With PET-OMAD-S (machine-learned potential), we obtain for CsCl-type RbI in No. 221 a volume of 41.2 Å³ per atom. In experiments on RbI (Fm-3m), the volume is 49.47 Å³/atom (diffraction).
Calculations on CaF2-type CoSi2 (at 15 GPa) with GFN1-xTB (tight binding) yield a volume of 12.7 Å³ per atom. Experimentally, CoSi2 (Fm-3m) at ambient pressure has a volume of 12.87 Å³/atom (diffraction).
Calculations on NaNCO in R3m (+1.5% biaxial strain in the (0001) plane) with MACE-MPA-0 (machine-learned potential) yield a volume of 15.4 Å³ per atom. In the lab, unstrained NaNCO (R3m) shows a volume of 13.93 Å³/atom (diffraction).
With GGA-PBEsol, we obtain for tetragonal MoB a volume of 10.2 Å³ per atom. When it is measured, the volume is 10.23 Å³/atom (diffraction).
Calculations on CaRh2P2 in I4/mmm with DFT-LDA yield a volume of 15.0 Å³ per atom.
With Stillinger-Weber (force field), we obtain for wurtzite ZnS (+3% equibiaxial strain in (0001)) a volume of 20.3 Å³ per atom. In the lab, unstrained ZnS (P63mc) shows a volume of 19.81 Å³/atom (diffraction).
With PET-OMAD-S+D3(BJ) (machine-learned potential), we obtain for rock-salt NaF in No. 225 (+1% [111] uniaxial strain) a volume of 12.1 Å³ per atom. In the lab, unstrained NaF (Fm-3m) shows a volume of 12.49 Å³/atom (341 K, diffraction).
Calculations on MgO in Fm-3m with vdW-DF-cx yield a volume of 9.7 Å³ per atom. Experimentally, it has a volume of 9.34 Å³/atom (296 K, diffraction).